crystal, space group, case, method, result, experiment
ScNbSi, Fmmm, "Al substituting for Si, 12.5% Al", PBEsol, density of states within about 0.4 eV of the Fermi level 0.681 states/eV per atom, -
MgZnO2, Pmmn, "(010) surface, 6.4 Å film", HSE06@PBE, calculated smallest direct gap 4.012 eV, "MgZnO2 (alloy, P63mc): band gap = 4.5 eV (film)"
trigonal Rb4PtPdC4(11-20) surface, "P-3m1, trigonal", 8.0 Å thick, PBEsol, electron affinity 1.82 eV, -
GeSb2Te4, -, sheet, PBEsol, calculated widest gap near the Fermi level 0.706 eV; calculated gap between filled and empty levels 0.706 eV, -